{"compound": "alpha-cristobalite GeO2", "space_group": "P41212", "system": "Ga on the Ge site, substituted fraction x = 1/8", "method": "HISS", "calculated widest gap near the Fermi level [eV]": 4.975, "calculated gap between filled and empty levels [eV]": 0.880, "net spin moment of the cell [μB]": 1, "largest spin moment on one atom [μB]": 0.396, "experiment": "undoped GeO2 (rutile, P42/mnm): band gap = 4.68 eV (10 K, optical absorption)"}
{"compound": "CaZrO3", "system": "(010) film, about 10 Å thick (on the ordered crystal's own axes), with Sr for the outermost Ca", "method": "HSE", "calculated smallest direct gap [eV]": 2.171}
{"compound": "CsCaSbCl6", "space_group": "P312", "method": "PBEsol+D3(BJ)", "electron effective mass [m_e]": 1.36}
{"compound": "Pd5ZnBi", "space_group": "P4/mmm", "method": "PET-OMat-S (machine-learned potential)", "volume [Å³/atom]": 17.6}
{"compound": "LaAlNb2O8", "space_group": "P2", "method": "LDA", "remark": "doubtful: it includes the strain energy of another functional's geometry", "formation energy [eV/atom]": -3.24}
{"compound": "CaY2O4", "space_group": "Fd-3m", "system": "vanadium on the Y site, substituted fraction x = 1/16", "method": "HSE", "calculated gap between filled and empty levels [eV]": 3.361, "net spin moment of the cell [μB]": 2, "largest spin moment on one atom [μB]": 1.704}
{"compound": "SnGeSi6", "space_group": "Pmm2", "system": "In on the Ge site, substituted fraction x = 1/4", "method": "r²SCAN+rVV10", "remark": "doubtful", "substitution energy [eV]": 0.98}
{"compound": "FrK2CrO4", "space_group": "I-42m", "system": "(100) surface, 9.6 Å thick layer", "method": "HSE", "calculated band gap [eV]": 1.84}
{"compound": "Y2RhGa3", "space_group": "P63/mmc", "system": "(10-10) surface, 9.4 Å thick layer", "method": "vdW-DF-C09", "work function [eV]": 2.72}
{"compound": "Ti5Cu", "space_group": "Cmmm", "system": "(100) surface, 6.0 Å thick layer", "method": "GGA-PBEsol", "density of states within about 0.2 eV of the Fermi level [states/eV per atom]": 1.772}
{"compound": "CdZnSiO4", "space_group": "Cm", "system": "Au substituting for Zn (3-fold site), 1 in 4", "method": "HSE", "calculated widest gap near the Fermi level [eV]": 1.689, "calculated gap between filled and empty levels [eV]": 1.689, "net spin moment of the cell [μB]": 1, "largest spin moment on one atom [μB]": 0.419}
{"compound": "Sc6InAl5", "space_group": "C2/m", "system": "Ga on the Al site (site 3 of 3), substituted fraction x = 1/10", "method": "EV93", "density of states within about 0.4 eV of the Fermi level [states/eV per atom]": 0.541}
{"compound": "In3GaN4", "space_group": "I-42m", "method": "MACE-MPA-0 (machine-learned potential)", "bulk modulus [GPa]": 128}
{"compound": "Mn2Ge", "space_group": "P63/mmc", "method": "SevenNet-0 (machine-learned potential)", "volume [Å³/atom]": 12.8}
{"compound": "TaGaOCl4", "system": "Br on the Cl site in a sheet, substituted fraction x = 1/16", "method": "HSE", "ionization potential [eV]": 7.62}
{"compound": "CsScCdCl6", "space_group": "P312", "method": "PET-OMat-S (machine-learned potential)", "shear modulus (Hill average) [GPa]": 5.57, "Young's modulus (Hill average) [GPa]": 14.78, "elastic constant C11 [GPa]": 29.25, "elastic constant C12 [GPa]": 14.38, "elastic constant C13 [GPa]": 9.32, "elastic constant C33 [GPa]": 14.32}